How well do first-principles methods describe β-Cu2HgI4 (I-42m)?

Volume: expt.: 32.45 Å³/atom (diffraction) | calculated: SevenNet-l3i5 (machine-learned potential) 34.54 Å³/atom; PBE 34.95 Å³/atom; PET-OMAD-S (machine-learned potential) 31.88 Å³/atom; r2SCAN+D4 32.58 Å³/atom; LDA 30.27 Å³/atom; GFN1-xTB (tight binding) 33.48 Å³/atom; HSEsol 32.12 Å³/atom; TM 31.68 Å³/atom; r2SCAN+rVV10 32.07 Å³/atom; PBEsol 31.71 Å³/atom; rMS-RPBEl 35.63 Å³/atom; HSE06 34.35 Å³/atom; PET-MAD-S 1.6 (machine-learned potential) 33.13 Å³/atom; r2SCAN 33.4 Å³/atom
Density: expt.: 6.009 g/cm³; 6.116 g/cm³ (tetragonal (red)) | calculated: PBE 5.669 g/cm³; r2SCAN 5.933 g/cm³; r2SCAN+D4 6.08 g/cm³; HSE06 5.761 g/cm³; r2SCAN+rVV10 6.18 g/cm³; HSEsol 6.17 g/cm³; HSE06+D3 6.39 g/cm³
Lattice constant a: expt.: 6.067 Å (298 K, powder neutron diffraction); 6.09 Å (β (low-temperature, tetragonal), X-ray diffraction); 6.08 Å (β); 6.07 Å (powder) | calculated: PBE 6.156 Å; HSE06 6.177 Å; r2SCAN 6.087 Å